DFT results

r²SCAN predicts that Cu2ZnSiS3Te (space group Cm, no. 8) (Cm order with 50% unlike pairs) has a computed band gap of 1.20 eV. GGA-PBEsol gives KTlGe2H6 (space group Pm, no. 6) a lowest zone-center optical phonon frequency (negative if imaginary) of 43.98 cm^-1, a mean clamped-ion dielectric constant of 5.965 and a n_∞ (orientational average) of 2.442. HSE gives GaSe (gallium(II) selenide) (space group I4/mmm, no. 139) a computed band gap of 0.00 eV. In experiments on GaSe (layered), the band gap is 2.05 eV. HSE predicts that LaIn2 (space group Cmmm) has a computed band gap of 0.00 eV. LDA predicts that HBr (space group Fm-3m) has a volume of 13.3 Å³ per atom. Experimentally, HBr (Cmc21) has a volume of 23.36 Å³/atom (diffraction). r²SCAN predicts that Pt8Al (space group I4/mmm, no. 139) has an a of 8.323 angstrom, a c of 3.914 angstrom, a volumetric mass density of 19.45 g/cc, an average nearest-neighbor distance of 2.721 angstrom, a shortest bond length from Pt to its first coordination sphere of 2.703 angstrom and a longest Pt–neighbour distance in the first coordination sphere of 2.851 angstrom. vdW-DF3-opt2 gives Ca2TaPt4Si3 (space group P-4m2) an E_f of -0.85 eV per atom. DD-RSH-CAM gives C20H14S2 (space group P21/c, no. 14) (at 1 GPa) a computed band gap of 2.47 eV. GGA-PBEsol gives Ti6GaSi (space group P-6m2, no. 187) a R at 589 nm of 56.62 %, a 589 nm refractive index of 3.345, a 589 nm extinction coefficient of 3.459, a 193 nm refractive index of 1.743 and a 193 nm extinction coefficient of 2.484. MACE-MPA-0 (machine-learned potential) predicts that Sr3HfSnO7 (space group I4mm, no. 107) (remark: without LO-TO splitting) has a maximum zone-center phonon frequency (no LO-TO splitting) of 694 cm^-1. r2SCAN+D3(BJ) predicts that BaBi4O6Br2 (space group I4/mmm, no. 139) has a density of states N(E) averaged over approximately E_F ± 0.4 eV of 0.155 states/eV per atom, a VRH shear modulus G of 28.02 GPa, a polycrystalline Young's modulus (Hill) of 69.49 GPa, a C11 of 115.8 GPa, a C12 of 69.31 GPa and a C13 of 22.24 GPa. GGA-PBEsol predicts that Ir7Hg (space group Fm-3m, no. 225) (-1% biaxial strain in the (111) plane) has a R at 589 nm of 76.27 %, a 589 nm refractive index of 2.358, a 589 nm extinction coefficient of 5.336, a 193 nm refractive index of 1.203 and a 193 nm extinction coefficient of 1.844. WC predicts that Cd2MgSSe2 (space group P-3m1, no. 164) has a strong-absorption onset (α = 10 μm⁻¹) of 2.409 eV, a R at 589 nm of 32.16 %, a 589 nm refractive index of 3.606, a 589 nm extinction coefficient of 0.211, a 193 nm refractive index of 1.638 and a 193 nm extinction coefficient of 1.884. SevenNet-0 (machine-learned potential) gives FeV2Si2 (space group P4/mbm) (remark: doubtful: it relaxed to a cell whose proportions differ from the given one's by over 8%) an E_f of -0.49 eV per atom. optB88-vdW predicts that Pt3Ir2Co5 (space group P3m1, no. 156) has a computed band gap of 0.00 eV. RPA@r2SCAN predicts that V3Al (space group P63/mmc, no. 194) has an E_f of -0.09 eV per atom. r²SCAN predicts that Ag2PdSn (space group P21/m, no. 11) has an a of 4.917 angstrom, a lattice parameter b of 4.747 angstrom, a c of 6.097 angstrom, a volumetric mass density of 10.29 g/cc, an average nearest-neighbor distance of 2.814 angstrom and a β (conventional cell) of 90.52 deg. HSE gives CrPdP (space group P-62m, no. 189) (spins 120° order) a total magnetic moment per atom of 0.00 μ_B/atom. GGA-PBEsol gives RuCoO3 (space group R-3, no. 148) a volumetric mass density of 7.393 g/cc, an average nearest-neighbor distance of 1.901 angstrom, an a of 4.821 angstrom, a c of 13.93 angstrom and a ⟨d⟩ from the Co site to its 6 NNs of 1.913 angstrom. mBEEF gives PbGeTeO6 (space group P-6c2, no. 188) a volume of 13.8 Å³ per atom. PBEsol+DMFT gives BaRh2Sn (space group Pmmn) a max. long-lived d moment (PM state) of 0.085 μ_B, a largest instantaneous d-shell magnetic moment of 1.090 μ_B and a mass enhancement m*/m of 1.135. r²SCAN gives MgO (magnesia) (space group R3m, no. 160) a volumetric mass density of 2.836 g/cc, an average nearest-neighbor distance of 1.970 angstrom, an a of 3.252 angstrom, a c of 23.19 angstrom and a ⟨d⟩ from the Mg site to its 4 NNs of 1.973 angstrom. In the lab, MgO (Fm-3m) shows a density of 3.58 g/cm³ (Irtran 5). GGA-PBEsol predicts that CaMg5Se6 (space group C2/m, no. 12) has an E_f of -1.38 eV per atom. SevenNet-0 (machine-learned potential) predicts that LaGaSn (space group P6/mmm, no. 191) has a VRH shear modulus G of 2.91 GPa, a polycrystalline Young's modulus (Hill) of 8.55 GPa, a C11 of 65.36 GPa, a C12 of 64.61 GPa, a C13 of 36.25 GPa and a C33 of 39.12 GPa.